According to r2SCAN+rVV10, BeBrF (P-62m, No. 189) has a cell volume per atom of 19.0 Å³ per atom.
At the DFT-r2SCAN level, Mn4Ni5As4 (P-43m, No. 215) shows a cell volume per atom of 14.0 Å³ per atom.
At the DFT-PBE level, scrutinyite (PbO2) shows a cell volume per atom of 14.4 Å³ per atom. When it is measured, the volume is 13.49 Å³/atom (diffraction).
At the DFT-r2SCAN level, Co2Ni4B3 (I4/mcm) (no spin) shows a cell volume per atom of 8.5 Å³ per atom.
According to DFT-r2SCAN, Na2AuF5 (Immm, No. 71) has a cell volume per atom of 14.0 Å³ per atom.
At the DFT-r2SCAN level, Ti8Ni9Si2 (P-6m2, No. 187) shows a cell volume per atom of 12.8 Å³ per atom.
According to DFT-r2SCAN, RuBr2Cl6 (P-1) has a cell volume per atom of 30.1 Å³ per atom.
According to DFT-r2SCAN, Fe2WSi (Fm-3m, No. 225) has a cell volume per atom of 12.1 Å³ per atom.
At the DFT-r2SCAN level, Li2AuF5 (P21/c, No. 14) shows a cell volume per atom of 11.6 Å³ per atom.
According to r2SCAN+U, FeClF2 (P42/mnm, No. 136) has a cell volume per atom of 15.2 Å³ per atom.
According to DFT-r2SCAN, Ba3Fe8As8 (P4/mmm, No. 123) has a cell volume per atom of 22.4 Å³ per atom.
According to r2SCAN+rVV10, Y8C4I5 (P2/m, No. 10) has a cell volume per atom of 25.5 Å³ per atom.
At the DFT-r2SCAN level, Sr2HgO3 (Amm2, No. 38) shows a cell volume per atom of 18.1 Å³ per atom.
According to r2SCAN+rVV10, BaSrAgSb (F-43m) has a cell volume per atom of 33.0 Å³ per atom.
According to DFT-r2SCAN, CuFe(CO3)2 (P-1, No. 2) has a cell volume per atom of 9.5 Å³ per atom.
According to DFT-PBE, NaAgS (Fddd) has a cell volume per atom of 23.9 Å³ per atom.